First-principles data

Calculations on InN2SSc4 (space group P-6m2, No. 187) with HISS yield a density of states N(E) averaged over approximately E_F ± 0.2 eV of 0.347 states/eV per atom. Calculations on ferroelectric NNaO2 with RPA@r2SCAN yield a formation energy from the elements of -0.94 eV/atom. Measurements on it find a formation enthalpy of -359 kJ/mol (rhombic, 298 K). With PBEsol, we obtain for K2SnSrTe4 (space group I-42m, No. 121) (+1.5% [100] uniaxial strain) a calculated lowest direct band-gap energy E_dir of 0.862 eV. Calculations on Fe5Mn (space group P2/m, No. 10) with PBEsol yield a cell parameter a of 3.941 Å, a unit cell dimension b of 2.766 Å, a unit-cell edge length c of 6.242 Å, a ρ_calc of 8.593 g/cm³, a mean nearest-neighbour distance of 2.407 Å and a mean separation ⟨d⟩ between manganese and its 8 closest neighbors of 2.408 Å. With LDA, we obtain for As4NiPd3Zn4 (space group P-43m, No. 215) a V/N of 16.1 Å³/atom. With PBEsol, we obtain for AuC2SnTi4 (space group P-6m2, No. 187) (remark: doubtful) a λ_ep of 0.636. Calculations on CdZrAg (space group P63/mmc) with PBEsol yield a bulk resistivity at room temperature of 29.5 μΩ·cm. With r2SCAN+rVV10, we obtain for Se3TeW2 (space group P3m1, No. 156) ((0001) in-plane biaxial strain of -3%) a strain energy per atom of 28.56 meV atom⁻¹ and a mean in-plane normal stress in the tension-positive convention of -7.350 GPa. With BLYP, we obtain for Al3Ni (space group Cmcm, No. 63) a density of states N(E) averaged over approximately E_F ± 0.2 eV of 0.294 states/eV per atom. With r2SCAN, we obtain for Ag2Al2SSe3 (space group Cm, No. 8) (under an applied pressure of 2 GPa) a calculated lowest direct band-gap energy E_dir of 1.703 eV. Calculations on PtTa2 (space group I4/mmm, No. 139) with AM05 (remark: without LO-TO splitting) yield a highest optical phonon frequency at Γ of 181 cm⁻¹. With PBEsol+D3, we obtain for F (space group R-3m) (remark: without LO-TO splitting) a highest optical phonon frequency at Γ of 1013 cm⁻¹. With LDA, we obtain for AlCu (space group P6/mmm, No. 191) a V/N of 14.4 Å³/atom. When AlCu (C2/m) is measured, the volume is 14.03 Å³/atom (diffraction). With r2SCAN+D3(BJ)+SOC, we obtain for Cd2HgSSe2 (space group P3m1, No. 156) (remark: doubtful: the gap is so narrow that the bands may be inverted) a hole effective mass (harmonic mean over directions) of 0.093 m₀. Calculations on CrN2 (space group P-6m2) with PBEsol yield a formation energy from the elements of -0.53 eV/atom. Calculations on BNiRh2Ti (space group P4/mmm, No. 123) with MACE-MPA-0 (machine-learned potential) yield a formation energy from the elements of -0.47 eV/atom. Calculations on PtS3Se3Ti2 (space group P3m1, No. 156) (in the unit cell of Sn2PtS3Se3) with r2SCAN+D3(BJ) yield a mean nearest-neighbour distance of 2.497 Å and a ⟨d⟩ from the Ti site to its 6 NNs of 2.542 Å. Calculations on SrTe (space group P6_3/mmc, No. 194) (under an applied pressure of 4.5 GPa) with PET-MAD-S 1.6 (machine-learned potential) (remark: without LO-TO splitting) yield a highest optical phonon frequency at Γ of 182 cm⁻¹. Calculations on AgCa2O4Sc (space group P4/mmm, No. 123) with CAM-B3LYP yield a calculated band gap of 6.50 eV. With optPBE-vdW, we obtain for Ag2CaGa2Sr (space group P-3m1, No. 164) a V/N of 24.5 Å³/atom. Calculations on GaRh7 (space group Fm-3m, No. 225) with r2SCAN yield a cell parameter a of 7.598 Å, a ρ_calc of 11.96 g/cm³, a mean nearest-neighbour distance of 2.686 Å, a shortest center-to-vertex distance in the Rh coordination polyhedron of 2.686 Å and a longest Rh bond length in the first coordination shell of 2.686 Å. With PBEsol+D3(BJ), we obtain for HgMgTe2 (space group I-42d, No. 122) (remark: without LO-TO splitting) a highest optical phonon frequency at Γ of 282 cm⁻¹. Calculations on tetragonal O3PbTi (space group P4mm, No. 99) with MS-B86bl (remark: doubtful: it relaxed to a cell whose proportions differ from the given one's by over 8%) yield a calculated band gap of 2.17 eV. With r2SCAN, we obtain for TiTaAl (space group P63/mmc) a formation energy from the elements of -0.35 eV/atom. With TASK, we obtain for FrNbS4Tl2 (space group I-42m, No. 121) (+1.6% [110] uniaxial strain, lateral dimensions fixed) a calculated lowest direct band-gap energy E_dir of 3.416 eV. Calculations on CsN2P (space group Fd-3m, No. 227) with PBEsol+D3(BJ) yield a calculated lowest direct band-gap energy E_dir of 2.854 eV. Calculations on As3Cs2K2Mg4Sb (space group I4mm, No. 107) ((001) in-plane biaxial strain of -0.75%) with optB88-vdW yield a strain energy per atom of 0.575 meV atom⁻¹ and a mean in-plane normal stress in the tension-positive convention of -0.396 GPa. Calculations on B4AlN2As3 (space group R3m) with PBEsol yield a V/N of 11.6 Å³/atom. With PBEsol, we obtain for Cs2F5K2Rb (space group C2/m, No. 12) (remark: doubtful) a hole effective mass (harmonic mean over directions) of 5.280 m₀. With HSE06, we obtain for GeCu2O4 (space group C2/c) (-1.2% uniaxial strain along [100]) (remark: without LO-TO splitting) a highest optical phonon frequency at Γ of 824 cm⁻¹. With r2SCAN+rVV10, we obtain for CaNi3Sc2 (space group P4/mmm, No. 123) a formation energy from the elements of -0.30 eV/atom. Calculations on Mn4Pd4Ge (space group I4/mmm) with PBEsol (remark: not the ground state) yield a minimum optical phonon frequency ω_min at the Γ point (imaginary modes negative) of 102.3 cm⁻¹.